First-principles data

Formula & Symmetry & Case & measured & Functional & Remark & Result \\
\hline
Ge1 Hf1 Mg4 O8 & #156 & - & - & SevenNet-0 (machine-learned potential) & - & modulus of rigidity (Hill average) 18.31 GPa; Hill-averaged Young's modulus 51.73 GPa; elastic stiffness c11 128.6 GPa; elastic stiffness c12 76.30 GPa; elastic stiffness c13 60.68 GPa; elastic stiffness c33 270.1 GPa \\
In2Ga3BSb6 & P3m1 & - & - & PET-MAD-S 1.6 (machine-learned potential) & - & average volume per atom 29.0 Å3/atom \\
Li1 Mg1 Pt4 & #174 & +3.6% biaxial strain parallel to (0001) & - & PBEsol & - & a 4.911 angstrom; unit-cell parameter c 4.407 angstrom; ρ_calc 14.64 g cm⁻³; average distance from each atom to its closest neighbor 2.738 angstrom; minimum first-shell coordination distance d_min of Mg 2.757 angstrom; longest Mg bond length in the first coordination shell 2.835 angstrom \\
Mo1 S3 Se1 W1 & - & 2D form, uniaxially strained in-plane by +1.6%, normal to a shortest lattice vector, remaining dimensions unchanged & - & Stillinger-Weber (force field) & - & strain energy 2.605 meV per atom; σ_2D (uniaxial, tensile positive) 1.773 N/m \\
Cl1 Na1 & - & +2% strain applied along the [001] axis & unstrained Cl1 Na1 (Cl1 Na1 structure, Fm-3m): band gap 8.6 eV & GW (G0W0@PBEsol) & - & calculated VBM–CBM gap 7.93 eV \\
Re1 S4 W1 & #11 & pressurized to 3 GPa & - & LDA & - & calculated VBM–CBM gap 0.00 eV \\
CdZn5O6 & Cm & +1.6% uniaxial strain along [001] & - & PBEsol & - & longest O bond length in the first coordination shell 2.176 angstrom; average lateral strain -0.639 % \\
Mg3MnO4 & Pm-3m & +1% biaxial strain in the (001) plane & - & PBEsol & - & average volume per atom 9.8 Å3/atom \\
Co3 Ge1 Ni5 Si3 & #6 & - & - & LDA & - & density of electronic states g(E) within roughly 0.4 eV on either side of the Fermi level 0.600 states/eV per atom \\
Ge2 Ir5 Pd1 Si1 & #38 & - & - & r2SCAN & doubtful: it includes the strain energy of another functional's geometry & formation enthalpy -0.19 eV per atom \\
Hf1 Ni1 Ru1 Si2 & #119 & - & - & PBE & - & ρ_calc 9.024 g cm⁻³; average distance from each atom to its closest neighbor 2.443 angstrom; a 3.824 angstrom; unit-cell parameter c 9.928 angstrom; mean distance between the hafnium site and the 16 closest atoms 3.037 angstrom \\
stishovite (SiO2) & #136 & - & optical gap 8.75 eV (single crystal, 290 K, optical absorption threshold) & r2SCAN & - & calculated VBM–CBM gap 6.35 eV \\
Ga1 Hg2 K1 & #216 & - & - & WC & - & calculated VBM–CBM gap 0.00 eV \\
Ge1 Si3 & #115 & - & - & r2SCAN & - & average volume per atom 20.7 Å3/atom \\
V2AlO4 & Fd-3m & +2.25% shear strain between [110] and [001] & - & LDA & - & calculated VBM–CBM gap 0.00 eV \\
Cu1 O2 Zn1 & #166 & pressurized to 12 GPa & - & HSEsol & - & calculated VBM–CBM gap 0.00 eV \\
Ge1 O8 Si1 Zr2 & #82 & -3.6% strain applied along the [001] axis & - & rigid-ion Morse (force field) & - & average volume per atom 10.0 Å3/atom \\
BaMgGe & F-43m & - & BaMgGe (P4/nmm): volume 28.42 Å³/atom (diffraction) & SevenNet-l3i5 (machine-learned potential) & - & average volume per atom 33.1 Å3/atom \\
BiPb2NbO6 & Pmm2 & - & - & PBEsol & - & calculated minimum direct band gap 1.616 eV \\
Cl4 Cs2 Hg1 & #4 & +1.6% biaxial strain parallel to (010) & - & PBEsol & - & longest Cs bond length in the first coordination shell 4.340 angstrom; strain perpendicular to the (010) plane -1.018 % \\
Cr1 O6 Sc2 Y1 & #36 & - & - & PBE+U & - & total magnetic moment per atom 0.30 μ_B/atom \\
S1 Se1 Sn1 & - & 2D form & - & r2SCAN & without LO-TO splitting & highest optical phonon frequency at Γ 346 1/cm \\
Al2 La1 Lu1 O6 & #121 & - & - & SevenNet-l3i5 (machine-learned potential) & - & average volume per atom 10.6 Å3/atom \\
Al1 Ga1 In2 Sb4 & #25 & - & - & PBEsol & - & formation enthalpy -0.09 eV per atom \\
Ge1 Sn7 & #215 & +1.6% strain applied along the [110] axis & - & PBEsol & - & density of electronic states g(E) within roughly 0.2 eV on either side of the Fermi level 0.080 states/eV per atom; strain energy 1.342 meV per atom; uniaxial stress (+ tensile, − compressive) 0.922 GPa \\
4H-SiC & P63mc & started as P63mc (form 2) & SiC (3C, F-43m): smallest direct gap 6.0 eV (298 K) & r2SCAN & - & calculated minimum direct band gap 3.785 eV \\
Ga2 Mg1 S2 Se2 & #5 & - & - & SevenNet-l3i5 (machine-learned potential) & without LO-TO splitting & highest optical phonon frequency at Γ 333 1/cm \\
C2 In1 V1 & #156 & ordering with P3m1 symmetry, 40% of pairs unlike & - & PBE+SOC & doubtful: a label or description may not fit the structure that was computed & calculated VBM–CBM gap 0.00 eV \\
S5 Se3 Sn4 & #8 & -3% biaxial strain parallel to (001) & - & PET-MAD-S 1.6 (machine-learned potential) & - & strain energy 14.94 meV per atom; average of the two in-plane principal stresses (tension taken as positive) -3.424 GPa \\
Co2 Cu1 O3 & #156 & pressurized to 16 GPa & - & PBEsol & - & a 3.072 angstrom; unit-cell parameter c 7.286 angstrom; ρ_calc 6.395 g cm⁻³; average distance from each atom to its closest neighbor 1.844 angstrom; mean distance between the copper site and the 4 closest atoms 1.887 angstrom \\
Cd2 Mg1 S4 Zn1 & #156 & -2.4% strain applied along the [11-20] axis & - & PBEsol & - & lowest zone-center optical phonon frequency (negative if imaginary) 34.28 1/cm; ⟨ε_∞⟩ 5.607; n_avg (long-wavelength limit, mean over directions) 2.368 \\
Li1 Na1 O1 S1 & #156 & - & - & HSE06@PBE & - & calculated VBM–CBM gap 1.49 eV \\